Simulation summary

## GaAl6P7 [R3]
r2SCAN0 results
calculated widest gap near the Fermi level: 3.138 eV
calculated gap between filled and empty levels: 3.138 eV

## CdThNAs [R-3m], neutral As vacancy, supercell of 32 atoms
HSE06 hybrid DFT results
remark: doubtful
calculated widest gap near the Fermi level: 0.477 eV
net spin moment of the cell: 0.500 μB
largest spin moment on one atom: 0.045 μB

## hexagonal elpasolite GaNaCs2F6, Na-site Cd, on 1 of 4 sublattice sites
r2SCAN+D4 results
calculated widest gap near the Fermi level: 4.897 eV
calculated gap between filled and empty levels: 0.000 eV

## W2ZrO8 [Pmn21], O-site F (site 4 of 6), on 1 of 32 sublattice sites
HSE06 hybrid DFT results
calculated widest gap near the Fermi level: 3.589 eV
calculated gap between filled and empty levels: 1.264 eV
net spin moment of the cell: 1 μB
largest spin moment on one atom: 0.410 μB
measured: undoped W2ZrO8 (P213): band gap 4.0 eV (powder)

## ordered Cd0.75Zn0.25O [Cmmm], neutral Zn antisite on the Cd site (site 1 of 2), supercell of 32 atoms
r2SCAN meta-GGA results
calculated widest gap near the Fermi level: 0.242 eV
calculated gap between filled and empty levels: 0.242 eV
measured: undoped Cd0.75Zn0.25O (alloy, Fm-3m): optical gap 2.8 eV

## kesterite-type ZnCu2GeS4, Ge-site Ta, on 1 of 4 sublattice sites
HSE06 hybrid DFT results
calculated widest gap near the Fermi level: 1.026 eV
calculated gap between filled and empty levels: 0.647 eV
net spin moment of the cell: 1 μB
largest spin moment on one atom: 0.665 μB
measured: undoped ZnCu2GeS4 (I-4): band gap 2.25 eV (single crystal, spectroscopic ellipsometry at room temperature)

## ordered In0.5Al0.5Se [R3m], neutral Se vacancy (site 2 of 2), supercell of 28 atoms
HSE06 hybrid DFT results
calculated widest gap near the Fermi level: 0.353 eV
calculated gap between filled and empty levels: 0.000 eV

## Al2NP [Pmn21]
LMBJ results
calculated widest gap near the Fermi level: 1.092 eV
calculated gap between filled and empty levels: 1.092 eV

## Ge7S2Se2Te3 [Cm]
DD-PBE0 results
calculated widest gap near the Fermi level: 0.483 eV
calculated gap between filled and empty levels: 0.483 eV

## Al3Ga2InP6 [P-4m2]
DD-RSH-CAM results
calculated widest gap near the Fermi level: 2.483 eV
calculated gap between filled and empty levels: 2.483 eV

## MgLi2GeS4 [I-4]
PBE0-1/3 results
calculated widest gap near the Fermi level: 5.431 eV
calculated gap between filled and empty levels: 5.431 eV

## cryolite-type ScNa3F6
mBEEF results
calculated widest gap near the Fermi level: 7.811 eV
calculated gap between filled and empty levels: 7.811 eV